* CdNiSn2N4 (I-4), 1 + 1 superlattice: r2SCAN net magnetic moment μ 0.25 μB/atom
* Ni₃PdCo₂ (P3m1, No. 156): OFR2 net magnetic moment μ 0.97 μB/atom
* Au₂Ti (I4/mmm, No. 139): optPBE-vdW net magnetic moment μ 0.13 μB/atom
* HfTi₂CrN₄ (Cm, No. 8): r2SCAN net magnetic moment μ 0.11 μB/atom
* Co2CuSn (Amm2): PBEsol net magnetic moment μ 0.28 μB/atom
* Fe₂NiCo (Imm2, No. 44): PBEsol net magnetic moment μ 1.65 μB/atom
* MgMnMo2O8 (P-1), 2 + 2 superlattice: SCAN (remark: not the ground state) net magnetic moment μ 0.42 μB/atom
* PtNi₂Co₂Fe (Cm, No. 8), superlattice period 2 + 2: PBEsol (remark: doubtful) net magnetic moment μ 1.26 μB/atom
* Co₂Fe₄SiGe (Pmn2₁, No. 31), superlattice period 2 + 2: PBEsol net magnetic moment μ 1.23 μB/atom
* Fe3CoPd2 (P2/m): PBEsol net magnetic moment μ 1.77 μB/atom
* full-Heusler Co₂MnSi: LDA net magnetic moment μ 1.25 μB/atom [measured: saturation moment per atom 1.25 μB (Heusler L2_1, low temperature magnetometry)]
* MnSeTe, sheet, two layers, turned 180°, Se over Se: PBEsol net magnetic moment μ 0.99 μB/atom